Computed values

We ran Boltzmann equation in r²SCAN+rVV10 on K₂GeSe₄ (P2₁/c, no. 14) and found that its coherence fraction κ_C/(κ_P + κ_C) at 300 K from r2SCAN BTE calculations is 35.17 %, its max-to-min anisotropy ratio of the phonon thermal conductivity at 300 K from r²SCAN BTE calculations is 1.27, its lowest principal lattice thermal conductivity at 300 K from the phonon Boltzmann equation with r2SCAN force constants is 0.40 W/m·K, its average phonon broadening relative to mode frequency at 300 K from the BTE with the r2SCAN functional is 4.54 % and its average κ_L at 300 K (BTE, r2SCAN) is 0.46 W/m·K. When Ag₂BeSnTe₄ (I4̄2m, no. 121) is calculated with hybrid DFT (HSE06), the theoretical E_g^dir is 0.30 eV. We ran phonons at Γ and the response to a field (r²SCAN+rVV10) on Mg₂Cd₃TeS₄ (I4̄m2, no. 119) and found that its relative permittivity ε_r (static, AMSET input) is 8.3 and its effective energy of the polar optical phonons is 35 meV. We ran r²SCAN+rVV10 on ordered Mg₀.₂₅Cd₀.₇₅S (Pmn2₁, no. 31) and found that its theoretical band gap E_g is 2.18 eV. When 4H-ZnS (P6₃mc, no. 186) is calculated with Boltzmann equation in r²SCAN, the coherence fraction κ_C/(κ_P + κ_C) at 300 K from r2SCAN BTE calculations is 1.00 %, the max-to-min anisotropy ratio of the phonon thermal conductivity at 300 K from r²SCAN BTE calculations is 1.04, the lowest principal lattice thermal conductivity at 300 K from the phonon Boltzmann equation with r2SCAN force constants is 30.11 W/m·K, the average phonon broadening relative to mode frequency at 300 K from the BTE with the r2SCAN functional is 1.80 % and the isotropic average of the lattice thermal conductivity at 300 K at the r2SCAN level is 30.9 W/m·K. Experiment gives ZnS (F-43m) a thermal conductivity of 27 W/(m K) (300 K). When CaHf₄O₉ (C2/m, no. 12) is calculated with DFT (r2SCAN), the bulk modulus is 165 GPa. When the (100) surface of Sr2FeTaO6 (P21/c) is calculated with DFT (r2SCAN), the E_surf is 1.32 J/m². We ran hybrid DFT (HSE06) on KAsTeO₆ (P312, no. 149) and found that its high-frequency dielectric constant ε_∞ is 2.81, its wavenumber of the lowest optical phonon at the Γ point is 103 cm⁻¹ and its ω_max(Γ) with LO–TO splitting is 766 cm⁻¹. When AgCd₂AlTe₄ (I4̄, no. 82) is calculated with hybrid DFT (HSE06), the theoretical band gap E_g is 1.70 eV. We ran DFT (r2SCAN) on hexagonal YGaO₃ (P6₃cm, no. 185) and found that its theoretical Kane energy parameter of the lowest vertical band-to-band transition is 0.00 eV. We ran hybrid DFT (HSE06) on MoOF₃ (P2₁/c, no. 14) and found that its theoretical band gap E_g is 3.28 eV. When PtAg8 (I4/mmm) is calculated with DFT (r2SCAN), the E_f is -0.01 eV per atom. When AgZnGaTe₃ (Cm, no. 8) is calculated with r²SCAN+rVV10, the volume per atom is 29.5 A^3/atom. When SnSb₂Te₄ (R3̄m, no. 166) is calculated with vdW-DF-cx, the volume per atom is 31.8 A^3/atom. As measured, it has a volume of 31.94 Å³/atom (diffraction). When Ba₃Fe₂TiO₈ (Ama2, no. 40) is calculated with r²SCAN+U, the largest site-resolved magnetic moment is 3.74 μB, the magnetic polarization J is 0.00 T and the energy of the lowest non-ferromagnetic order relative to the ferromagnetic state is -24 meV per magnetic atom. When ordered InSb₀.₅As₀.₅ (P4̄m2, no. 115) (temperature: 300) is calculated with Boltzmann equation in the hybrid HSE06 (remark: without scattering by electrons), the direction-averaged lattice thermal conductivity κ_lat at 300 K from the HSE06 phonon BTE is 14.39 W/m·K, the κ_L along the lowest-κ direction at 300 K (HSE06, BTE) is 13.42 W/m·K and the anisotropy factor κ_lat(max)/κ_lat(min) at T = 300 K from the BTE with the HSE06 hybrid functional is 1.11.